Simulation summary

With PET-OMat-S (machine-learned potential), we obtain for Ni2Cd3 in P-3m1 a volume of 17.9 Å³/atom.
Calculations on c-BN (-1% biaxial strain parallel to (111)) with PET-OMAD-S (machine-learned potential) yield a volume of 5.8 Å³/atom. As measured, unstrained BN (F-43m) has a volume of 5.91 Å³/atom (diffraction).
With r2SCAN, we obtain for Ta2S5 in #15 a volume of 21.9 Å³/atom.
With optB88-vdW, we obtain for L12 Ru3Nb a volume of 14.8 Å³/atom.
Calculations on K in #229 (-2% biaxial strain parallel to (001)) with optPBE-vdW yield a volume of 70.5 Å³/atom. As measured, unstrained K (Im-3m) has a volume of 75.62 Å³/atom (diffraction).
With SOGGA11, we obtain for Y2S3 in Fddd a volume of 26.9 Å³/atom. Measurements on Y2S3 (P21/m) find a volume of 23.57 Å³/atom (293 K, diffraction).
Calculations on CdAg2GeSe3Te in #8 (+0.8% biaxial strain parallel to (010)) with PBEsol yield a volume of 27.2 Å³/atom.
Calculations on Nb4B2SnTe in #187 with PBEsol yield a volume of 16.2 Å³/atom.
Calculations on cubic antiperovskite Sr3SiO with HSE06 yield a volume of 25.5 Å³/atom. When Sr3SiO (Pnma) is measured, the volume is 25.54 Å³/atom (diffraction).
With r²SCAN+D3(BJ), we obtain for Zr2SnS2Se4 in P3m1 (-2.4% uniaxial strain along [11-20]) a volume of 24.4 Å³/atom.
With r2SCAN, we obtain for InZnMo4C2 in #187 a volume of 13.9 Å³/atom.
With LDA, we obtain for Al2In2La in #139 a volume of 23.1 Å³/atom.
With r²SCAN+rVV10, we obtain for GeBi2Te4 in #166 (under an applied pressure of 1.5 GPa) a volume of 31.2 Å³/atom. Measurements on GeBi2Te4 (R-3m) at ambient pressure find a volume of 29.61 Å³/atom (diffraction).
With r2SCAN, we obtain for SnCuSr in #194 a volume of 27.2 Å³/atom.
Calculations on Al2Pd4Mg3 in #164 with r²SCAN+SOC yield a volume of 15.4 Å³/atom.
Calculations on PtRu4Ti in #216 with SevenNet-l3i5 (machine-learned potential) yield a volume of 15.3 Å³/atom.